DFT results

BSi₂P (space group I4̄2d) was studied in DD-r2SCANH, where its computed band gap equals 0.99 eV.

Within HSE06, Cd4SSeTe2 (space group P-42m) is found to have a computed band gap of 1.33 eV.

InSr₃O (space group Pm3̄m) (+2% biaxial strain in the (001) plane) was studied in rev-vdW-DF2, where its computed band gap equals 0.00 eV.

Within HSE06, AlY₂N (space group C2/m) is found to have a computed band gap of 0.00 eV.

Cd4SSe2Te (space group P-4m2) (at 6 GPa) was studied in LDA, where its computed band gap equals 0.43 eV.

In the lab, unstrained Zr2Si (tetragonal, I4/mcm) shows a band gap of 0 eV (metallic, no gap). dizirconium silicide (Zr₂Si) (space group I4/mcm) (+1.6% biaxial strain in the (001) plane) was studied in mBEEF, where its computed band gap equals 0.00 eV.

Within DD-RSH-CAM, CaAuF5 (space group P-1) (+1% biaxial strain in the (001) plane) is found to have a computed band gap of 8.85 eV.

GaAlN₂ (space group P4/nmm) (2 + 2 superlattice) was studied in GLLB-SC, where its computed band gap equals 3.76 eV.

Experimentally, SnI4 (Pa-3) has an optical gap of 2.6 eV (film, UV-vis absorption). Within HSE06+D3, stannic iodide (SnI₄) (space group P4̄3m) is found to have a computed band gap of 2.47 eV.

Within MS1, In₃NSb₂ (space group P3m1) is found to have a computed band gap of 0.00 eV.

Within DSH, InAuTe₂ (space group P1) (+1.6% biaxial strain in the (001) plane) is found to have a computed band gap of 1.60 eV.

Within DD-RSH-CAM, Cd₂Be₂STe₃ (space group P4̄m2) (on the lattice of Be2Zn2STe3) is found to have a computed band gap of 2.07 eV.

Cu₂La₂SbP (space group P6̄m2) was studied in HISS, where its computed band gap equals 0.00 eV.

Ru₃HfN₄ (space group Pm3̄m) was studied in HSE06, where its computed band gap equals 0.00 eV.

Within HSE06, GaInSc₂O₆ (space group P3̄m1) (-3% uniaxial strain along [0001]) is found to have a computed band gap of 3.74 eV.

Within HSE06, Hg₄MgS₄Se (space group R3m) is found to have a computed band gap of 0.76 eV.